First-principles data

We ran LAK on cubic perovskite MgSnO3 and found that its calculated band gap is 1.73 eV. Experimentally, MgSnO3 (phase not stated) has an optical gap of 3.38 eV (film, direct allowed, spray-deposited from 1:1 Mg:Sn solution, annealed at 500 C, Tauc plot).

We ran r2SCAN+D3(BJ)-ATM on WRuO4 (space group P-6m2) (remark: doubtful) and found that its formation energy is -1.26 eV/atom.

When cubic perovskite LaAlO3 (-1% biaxial strain in the (001) plane) is calculated with HSE06@PBE, the calculated band gap is 4.92 eV. In the lab, unstrained LaAlO3 (amorphous) shows a band gap of 5.6 eV.

We ran PBEsol on cubic Cs3Sb and found that its volume is 46.2 Å³/atom.

When cubic SrTiO3 (space group Pm-3m, no. 221) is calculated with LDA (remark: doubtful), the hole mass (harmonic mean over directions) is 1.091 m_e.

We ran PBEsol on Sn2S3Se (space group Imm2, no. 44) (-1.2% uniaxial strain along [100]) (remark: doubtful) and found that its hole mass (harmonic mean over directions) is 0.466 m_e.

When CoCuGe2 (space group Pnnm) is calculated with PET-OMat-S (machine-learned potential), the lowest optical phonon at the zone centre (negative if imaginary) is 62.89 cm⁻¹.

We ran PBEsol on a two-dimensional (2D) nanosheet of MoWTe4 and found that its mean distance to the nearest neighbour is 2.702 Å, its height between the outermost atoms is 3.612 Å, its lattice constant a is 3.487 Å, its lattice constant b is 6.038 Å and its mean distance from the W site to its 8 nearest neighbours is 2.900 Å.

We ran PET-OMAD-S (machine-learned potential) on Cs3BiSbBr9 (space group P3m1, no. 156) and found that its shear modulus (Hill average) is 5.72 GPa, its Young's modulus (Hill average) is 14.66 GPa, its elastic constant C11 is 17.34 GPa, its elastic constant C12 is 7.52 GPa, its elastic constant C13 is 7.31 GPa and its elastic constant C33 is 21.72 GPa.

We ran LDA on AlH3 (space group R-3c) (-2.4% biaxial strain in the (0001) plane) (remark: without LO-TO splitting) and found that its highest zone-center phonon is 1895 cm-1.

We ran PBEsol on GeIn2S2Te2 (space group I-4m2, no. 119) and found that its volume is 24.8 Å³/atom.

We ran PBEsol on Co2Ag (space group I4/mcm) (on the lattice of Co2Cu) (remark: doubtful) and found that its mean distance to the nearest neighbour is 2.120 Å.

When CdS (space group P63/mmc, no. 194) (at 3 GPa) is calculated with PBE (remark: without LO-TO splitting), the highest zone-center phonon is 268 cm-1. As measured, CdS (F-43m) has a highest zone-centre phonon of 246 cm⁻¹ (film, 4.1 nm, 100 K, in situ resonant Raman).

When YGaAlN3 (space group P3m1, no. 156) is calculated with r²SCAN, the hole mass (harmonic mean over directions) is 0.588 m_e.

When TiVO4 (space group Pmmm, no. 47) (-1.5% biaxial strain in the (001) plane) is calculated with PBEsol, the density of states within about 0.4 eV of the Fermi level is 0.382 states/eV per atom, the spin polarisation near the Fermi level is 84.32 % and the largest spin moment on one atom is 0.816 μB.

When MnFe2 (space group Fmmm, no. 69) is calculated with MEAM (force field) (remark: without LO-TO splitting), the highest zone-center phonon is 247 cm-1.

We ran PBEsol on B1 HfN and found that its density of states at the Fermi level is 0.303 states/eV per atom, its mean Fermi velocity is 11.03 10⁵ m/s, its shear modulus (Hill average) is 168.6 GPa, its Young's modulus (Hill average) is 422.6 GPa, its elastic constant C12 is 109.7 GPa and its elastic constant C44 is 123.9 GPa. As measured, it has a shear modulus of 174 GPa (rock salt), a Young's modulus of 411 GPa (rock salt), a C12 of 119 GPa (295 K, neutron scattering) and a C44 of 150 GPa (295 K, neutron scattering).

When LaFe4Sb12 (space group Im-3) is calculated with PBE, the formation energy is -0.20 eV/atom.

We ran HSE06@PBE on NaPSeTe (space group P3m1, no. 156) (at 1.5 GPa) and found that its calculated smallest direct gap is 0.275 eV.

When Si7C6Ge (space group Imm2, no. 44) (+0.8% uniaxial strain along [001]) is calculated with PET-OMat-S (machine-learned potential), the energy relative to the unstrained cell is 0.556 meV/atom and the uniaxial stress, positive in tension is 2.021 GPa.

We ran LDA on CoNi2Al3 (space group P4/mmm, no. 123) (+1% biaxial strain in the (001) plane) and found that its calculated band gap is 0.00 eV.

We ran PBE on Hg2PBr (space group R-3m, no. 166) and found that its lattice constant a is 4.072 Å, its lattice constant c is 20.89 Å, its density is 8.501 g/cm³ and its mean distance to the nearest neighbour is 2.832 Å.

When MgPb2Se2Te (space group Imm2, no. 44) is calculated with PBEsol, the hole mass (harmonic mean over directions) is 0.177 m_e.

We ran r²SCAN on S (space group P3121, no. 152) and found that its elastic constant C33 is 120.7 GPa, its elastic constant C44 is 5.18 GPa and its Poisson's ratio (Hill average) is 0.274. In the lab, S (amorphous, glassy) shows a Poisson's ratio of 0.379 (273 K).